[PBE] Mg₅HgSe₂Te₄ (space group P3m1, No. 156): electron effective mass = 0.11 electron masses
[r2SCAN] La-Hg compound LaHg₂ (space group P6/mmm, No. 191), under biaxial strain of -3% in the (0001) plane: lowest optical phonon at the zone centre (negative if imaginary) = 40.97 cm⁻¹
[SevenNet-l3i5 (machine-learned potential)] vanadium chromium nitride (V₄CrN₅) (space group I4/m, No. 87): bulk modulus = 281 GPa
[SevenNet-0 (machine-learned potential)] zinc indium scandium oxide (Zn₄InScO₇) (space group P6₃/mmc, No. 194) (remark: without LO-TO splitting): highest zone-center phonon = 640 cm⁻¹
[PBE] manganese iron germanide (Mn₃FeGe₄) (space group R3, No. 146), under an applied pressure of 6 GPa: density of states within about 0.2 eV of the Fermi level = 0.541 states/eV per atom, spin polarisation near the Fermi level = -47.23 %, largest spin moment on one atom = 1.988 μB
[PW91] sodium iridium oxide (Na₄IrO₄) (space group I4/m, No. 87): largest spin moment on one atom = 1.407 μB
[rSCAN] lanthanum scandium oxide (LaScO₃) (space group P3m1, No. 156): calculated smallest direct gap = 4.049 eV; vs expt.: LaScO3 (Pnma): band gap = 6.0 eV (onset of optical conductivity)
[PET-OMat-S (machine-learned potential)] barium calcium titanium oxide (BaCaTi₂O₆) (space group P4/mmm, No. 123), under biaxial strain of +2.4% in the (110) plane: volume = 12.9 Å³ per atom